WTa3 (space group P4/mmm) was studied in DFT (PBE) (remark: doubtful), where its mean magnitude of the group velocity on the Fermi surface equals 5.681 10⁵ m/s.
ZrN (space group P63/mmc) (+3% isotropic strain within the (0001) plane) was studied in optB88-vdW (remark: doubtful), where its mean magnitude of the group velocity on the Fermi surface equals 4.446 10⁵ m/s.
Within PW91, Heusler FeCo2Ge is found to have a mean magnitude of the group velocity on the Fermi surface of 2.720 10⁵ m/s and a maximum spin magnetic moment on a single atom of 2.838 Bohr magnetons.
MnCo3 (space group P4/mmm) (-1% biaxial strain in the (001) plane) was studied in DFT (PBEsol), where its mean magnitude of the group velocity on the Fermi surface equals 2.191 10⁵ m/s, its spin polarisation in the vicinity of the Fermi level equals -25.46 %, its maximum spin magnetic moment on a single atom equals 2.933 Bohr magnetons, its strain energy E_s equals 1.344 meV/atom and its mean in-plane stress σ_∥ (positive = tensile) equals -1.971 GPa. Experiment gives unstrained Co0.75Mn0.25 (alloy, Fm-3m) an ordered moment of 0.6 μB (for Co, average moment).
NaGe (space group Fd-3m) was studied in MS2, where its mean magnitude of the group velocity on the Fermi surface equals 6.368 10⁵ m/s.
ZnSiSb2 (space group P4/mmm) was studied in DFT (PBE), where its mean magnitude of the group velocity on the Fermi surface equals 9.691 10⁵ m/s.
Within RPBE, Li3Ge (space group Fm-3m) (constrained to the In3Ge lattice) is found to have a mean magnitude of the group velocity on the Fermi surface of 5.103 10⁵ m/s.
Within r2SCAN meta-GGA, BaSi (space group Cmcm) (remark: doubtful) is found to have a mean magnitude of the group velocity on the Fermi surface of 2.962 10⁵ m/s.
Within DFT-LDA, GaAuO2 (space group R3m) is found to have a mean magnitude of the group velocity on the Fermi surface of 1.293 10⁵ m/s.
InBi (space group P4/mmm) was studied in DFT (PBEsol) (remark: doubtful), where its mean magnitude of the group velocity on the Fermi surface equals 9.802 10⁵ m/s.
Within AM05, CdPt2Ca (space group Fm-3m) is found to have a mean magnitude of the group velocity on the Fermi surface of 6.625 10⁵ m/s.
Within WC, full-Heusler InFeCo2 is found to have a mean magnitude of the group velocity on the Fermi surface of 5.792 10⁵ m/s and a maximum spin magnetic moment on a single atom of 2.805 Bohr magnetons.
InBSb2 (space group Cm) was studied in PBEsol+SOC (remark: doubtful), where its mean magnitude of the group velocity on the Fermi surface equals 6.435 10⁵ m/s.
FeCdOS (space group R3m) was studied in optB88-vdW, where its mean magnitude of the group velocity on the Fermi surface equals 1.836 10⁵ m/s, its spin polarisation in the vicinity of the Fermi level equals -55.78 % and its maximum spin magnetic moment on a single atom equals 3.316 Bohr magnetons.
Within WC, AgTe2Se (space group I4/mmm) (ε_[001] = -4.5%, uniaxial) is found to have a mean magnitude of the group velocity on the Fermi surface of 7.089 10⁵ m/s and a stress along the uniaxial loading direction (positive for tension) of -6.240 GPa.
AlInNSb (space group R3m) (+1% isotropic strain within the (0001) plane) was studied in r2SCAN meta-GGA (remark: doubtful), where its mean magnitude of the group velocity on the Fermi surface equals 4.557 10⁵ m/s.
CrB-type CaSi (at 4 GPa) was studied in DFT-LDA (remark: doubtful), where its mean magnitude of the group velocity on the Fermi surface equals 3.374 10⁵ m/s.
RuZrN2 (space group P-6m2) was studied in DFT (PBEsol) (remark: doubtful), where its mean magnitude of the group velocity on the Fermi surface equals 2.643 10⁵ m/s.
Within DFT (PBE), EuTe (space group Fm-3m) (ε_[111] = +2%, uniaxial) is found to have a mean magnitude of the group velocity on the Fermi surface of 1.637 10⁵ m/s and a maximum spin magnetic moment on a single atom of 6.797 Bohr magnetons. In experiments on unstrained EuTe (NaCl type, Fm-3m), the ordered moment is 6.94 μB (for Eu, extrapolated to 0 K).
Within DFT (PBEsol), rock-salt TiC (space group Fm-3m) (remark: doubtful) is found to have a mean magnitude of the group velocity on the Fermi surface of 5.604 10⁵ m/s.
NbN (space group P63/mmc) (on the lattice of HfN) was studied in LDA (VWN) (remark: doubtful), where its mean magnitude of the group velocity on the Fermi surface equals 4.849 10⁵ m/s.
WZrSi2 (space group Pmmm) was studied in r2SCAN meta-GGA, where its mean magnitude of the group velocity on the Fermi surface equals 5.786 10⁵ m/s.
Within DFT (PBE), CoPtO2 (space group R-3m) (remark: doubtful) is found to have a mean magnitude of the group velocity on the Fermi surface of 5.437 10⁵ m/s.
Within LAK, L12 Cu3Au (space group Pm-3m) (remark: doubtful) is found to have a mean magnitude of the group velocity on the Fermi surface of 9.312 10⁵ m/s.
TaZrCu (space group I4mm) was studied in DFT (PBE) (remark: doubtful), where its mean magnitude of the group velocity on the Fermi surface equals 3.040 10⁵ m/s.
Within DFT (PBE), Al3Co (space group Pm-3m) (remark: doubtful) is found to have a mean magnitude of the group velocity on the Fermi surface of 5.504 10⁵ m/s.
Sn2AsBr (space group Amm2) (at 1.5 GPa) was studied in DFT-LDA, where its mean magnitude of the group velocity on the Fermi surface equals 4.931 10⁵ m/s.
Within DFT (PBE), hexagonal close-packed Sn (remark: doubtful) is found to have a mean magnitude of the group velocity on the Fermi surface of 12.62 10⁵ m/s.
Within DFT-LDA, Pb3Y (space group Pm-3m) (remark: doubtful) is found to have a mean magnitude of the group velocity on the Fermi surface of 6.124 10⁵ m/s.
CuNi (space group Pm-3m) was studied in DFT-LDA, where its mean magnitude of the group velocity on the Fermi surface equals 2.177 10⁵ m/s and its maximum spin magnetic moment on a single atom equals 0.001 Bohr magnetons.
Within DFT (PBE), alpha-Ta2C (space group P-3m1) (-1% biaxial strain in the (0001) plane) (remark: doubtful) is found to have a mean magnitude of the group velocity on the Fermi surface of 4.157 10⁵ m/s.
Within DFT (PBEsol), AgCoRu2 (space group Pmmm) (remark: doubtful) is found to have a mean magnitude of the group velocity on the Fermi surface of 2.544 10⁵ m/s.